Calculated properties

We ran r2SCAN on orthorhombic La₁₄YMg (space group Amm2) and found that its volume is 36.2 Å³/atom.
When tetragonal Tl₂AgCuCl₆ (space group I4/mmm) is calculated with r2SCAN+rVV10, the volume is 23.6 Å³/atom.
We ran r2SCAN+U on RbSn2MoF8 (space group P-1) and found that its volume is 17.6 Å³/atom.
We ran r2SCAN on D019 WCo3 (space group P63/mmc) and found that its volume is 11.5 Å³/atom. As measured, it has a volume of 11.69 Å³/atom (diffraction).
When Ra2BiI (space group R-3m) is calculated with r2SCAN+rVV10, the volume is 50.3 Å³/atom.
We ran r2SCAN on rhombohedral AcBiCd₂O₆ (space group R3) and found that its volume is 15.2 Å³/atom.
We ran r2SCAN on BaZn2In9 (space group P6/mmm) and found that its volume is 26.9 Å³/atom.
When monoclinic Ce₄TiO₄Se₄ (space group C2/m) is calculated with r2SCAN, the volume is 21.1 Å³/atom.
When tetragonal CuCrAsO₆ (space group P4₂nm) is calculated with r2SCAN+U, the volume is 9.4 Å³/atom.
We ran r2SCAN on monoclinic Ca₃Cu₃Si (space group C2/m) and found that its volume is 21.8 Å³/atom.
We ran r2SCAN on orthorhombic Zr₃Ti₂Cu₃ (space group Immm) and found that its volume is 17.3 Å³/atom.
When tetragonal BiZnO₂F (space group P4mm) is calculated with r2SCAN, the volume is 14.5 Å³/atom.
We ran r2SCAN on Ba3Sr5Ti8O24 (space group P4/mmm) and found that its volume is 12.2 Å³/atom.
We ran r2SCAN on tetragonal Ca₂PtZn (space group P4/mmm) and found that its volume is 22.4 Å³/atom.
We ran r2SCAN on tetragonal BaAuAl (space group P4/nmm) and found that its volume is 28.0 Å³/atom.
We ran r2SCAN on Na2Pd2US4 (space group C2/m) and found that its volume is 20.4 Å³/atom.
We ran r2SCAN on orthorhombic Ti₃Ta₂B₆ (space group Cmmm) and found that its volume is 10.2 Å³/atom.
We ran r2SCAN+rVV10 on LaCuPBr (space group R-3m) and found that its volume is 24.2 Å³/atom.
We ran r2SCAN on orthorhombic MoCo₂Rh (space group Ama2) and found that its volume is 12.5 Å³/atom.
When triclinic C₂₂H₁₈CdN₈O₈ (space group P-1) is calculated with r2SCAN+rVV10, the volume is 9.6 Å³/atom.
We ran r2SCAN+rVV10 on C10H20Br2GeS4 (space group P2/c) and found that its volume is 11.2 Å³/atom.
We ran r2SCAN on tetragonal Sc₅Co₄Ni (space group P4/mmm) and found that its volume is 15.5 Å³/atom.
When orthorhombic SrLaAu (space group Cmcm) is calculated with r2SCAN, the volume is 31.9 Å³/atom.
When cubic Rb₆MgCl₈ (space group Fm-3m) is calculated with r2SCAN+rVV10, the volume is 35.3 Å³/atom.
When tetragonal KBa₂IrO₄ (space group I4/mmm) is calculated with r2SCAN, the volume is 17.8 Å³/atom.
We ran r2SCAN+rVV10 on monoclinic Rb₃NdDy₂S₆ (space group C2/m) and found that its volume is 27.6 Å³/atom.
When hexagonal Sr₃C₃Te (space group P-6m2) is calculated with r2SCAN, the volume is 24.3 Å³/atom.
We ran r2SCAN on tetragonal SrRuAgP (space group P4/nmm) and found that its volume is 21.8 Å³/atom.
We ran r2SCAN on face-centered cubic zirconium and found that its volume is 23.3 Å³/atom. Experiment gives Zr (Im-3m) a volume of 23.72 Å³/atom (diffraction).
We ran r2SCAN+rVV10 on triclinic C₁₆H₁₈ClNO (space group P-1) and found that its volume is 8.9 Å³/atom.
We ran r2SCAN on orthorhombic La₂Mg₄NiPd (space group Amm2) and found that its volume is 23.1 Å³/atom.
When monoclinic Rb₃Y₂ScSe₆ (space group C2/m) is calculated with r2SCAN+rVV10, the volume is 29.2 Å³/atom.